Computed values

- rhombohedral CuAlTi2O6 (space group R3, No. 146): r2SCAN+D3(BJ) (remark: doubtful) relative permittivity εr (electronic contribution, averaged over directions) 8.243, directionally averaged long-wavelength refractive index 2.871
- monoclinic Ge2SiN4 (space group Cc, No. 9): r2SCAN+D3(BJ)-ATM relative permittivity εr (electronic contribution, averaged over directions) 4.958, directionally averaged long-wavelength refractive index 2.227
- tetragonal calcium titanium trioxide perovskite: PBE relative permittivity εr (electronic contribution, averaged over directions) 6.338, directionally averaged long-wavelength refractive index 2.518, birefringence (ne − no) 0.014; vs lab value: CaTiO3 (perovskite, Pnma): electronic permittivity 6.3, size of the birefringence 0.017 (at 589 nm); CaTiO3 (perovskite, orthorhombic, Pnma): refractive index 2.3 (single crystal, at 589 nm, mean of the principal indices)
- willemite-II Si3N4 (space group I-43d): LDA relative permittivity εr (electronic contribution, averaged over directions) 4.702; vs lab value: Si3N4 (P63/m): electronic permittivity 4
- rock-salt magnesium monosulfide: PBE relative permittivity εr (electronic contribution, averaged over directions) 5.414, directionally averaged long-wavelength refractive index 2.327, birefringence (ne − no) 0.000; vs lab value: electronic permittivity 5.11 (rock-salt), refractive index 2.268 (at 589 nm, 298 K)
- cubic strontium monoselenide (space group Fm-3m, No. 225): LDA relative permittivity εr (electronic contribution, averaged over directions) 5.564, directionally averaged long-wavelength refractive index 2.359, birefringence (ne − no) 0.000; vs lab value: electronic permittivity 4.8 (rock-salt), refractive index 2.22 (at 589 nm)
- CuSbBr4 (space group P2/m): LDA (remark: doubtful) relative permittivity εr (electronic contribution, averaged over directions) 10.32, directionally averaged long-wavelength refractive index 3.213
- cubic sodium iodide (space group Fm-3m, No. 225): PBEsol relative permittivity εr (electronic contribution, averaged over directions) 3.477, directionally averaged long-wavelength refractive index 1.865, birefringence (ne − no) 0.000; vs lab value: electronic permittivity 2.93, refractive index 1.7745 (at 589 nm, 298 K)
- tetragonal magnesium tin nitride (space group P-4m2, No. 115): PBE (remark: doubtful) relative permittivity εr (electronic contribution, averaged over directions) 7.118, directionally averaged long-wavelength refractive index 2.668
- Cs2O (space group R-3m), -3% biaxial strain in the (0001) plane: LDA (remark: doubtful) relative permittivity εr (electronic contribution, averaged over directions) 4.941
- 2H-tungsten(IV) selenide, (0001) in-plane biaxial strain of +4.5%, no out-of-plane cell relaxation: PBE+D3(BJ) (remark: doubtful) relative permittivity εr (electronic contribution, averaged over directions) 13.38, directionally averaged long-wavelength refractive index 3.657; vs lab value: unstrained WSe2 (P63/mmc): refractive index 4.5
- α-lithium aluminium oxide (space group R-3m, No. 166), ε_biax = -2.4% in the (0001) plane: r2SCAN relative permittivity εr (electronic contribution, averaged over directions) 2.894